First-principles data

Calculations on the (001) surface of Mg2NF (I41/amd) (10.0 Å film) with DFT (r2SCAN) yield a theoretical smallest valence-to-conduction band gap at the same k-point of 2.644 eV. With hybrid DFT (HSE06), we obtain for FrLi2As (Pmmn) a theoretical smallest valence-to-conduction band gap at the same k-point of 0.941 eV and a reciprocal of the direction-averaged inverse hole effective mass of 0.412 m0. Calculations on the (11-20) surface plane of AlZnSbTe (#160) (thickness t = 8.7 Å) with hybrid DFT (HSE06) yield a theoretical smallest valence-to-conduction band gap at the same k-point of 2.350 eV. With r²SCAN-L, we obtain for Cs2SiH2F4 (C2/m) a theoretical smallest valence-to-conduction band gap at the same k-point of 5.991 eV. With HSE06+D3, we obtain for a 2D sheet of diphosphorus trisulfide (#31) (3-layer stack) a theoretical smallest valence-to-conduction band gap at the same k-point of 3.472 eV. Calculations on the (010) surface plane of cadmium telluride (#61) (thickness t = 4.6 Å) with hybrid DFT (HSE06) yield a theoretical smallest valence-to-conduction band gap at the same k-point of 2.993 eV. In the lab, bulk CdTe (F-43m) shows a band gap of 1.44 eV. With hybrid DFT (HSE06), we obtain for ordered InP0.8Sb0.2 (#8) a theoretical smallest valence-to-conduction band gap at the same k-point of 0.724 eV. Calculations on the (100) surface of RbKSb2S4 (C2) (11.4 Å film) with hybrid DFT (HSE06) yield a theoretical smallest valence-to-conduction band gap at the same k-point of 2.458 eV. Calculations on the (100) surface plane of orthorhombic TlO4Cl (thickness t = 9.3 Å) with DFT (LDA) yield a theoretical smallest valence-to-conduction band gap at the same k-point of 4.449 eV. Calculations on the (110) surface plane of RhAgRb2Cl6 (#225) (thickness t = 7.0 Å) with vdW-DF yield a theoretical smallest valence-to-conduction band gap at the same k-point of 0.817 eV. Calculations on the (100) surface plane of AuKTe2 (#127) (thickness t = 4.0 Å) with revTPSS yield a theoretical smallest valence-to-conduction band gap at the same k-point of 1.235 eV. With hybrid DFT (HSE06), we obtain for the (001) surface plane of magnesium sesquicarbide (#58) (thickness t = 7.4 Å) a theoretical smallest valence-to-conduction band gap at the same k-point of 1.846 eV.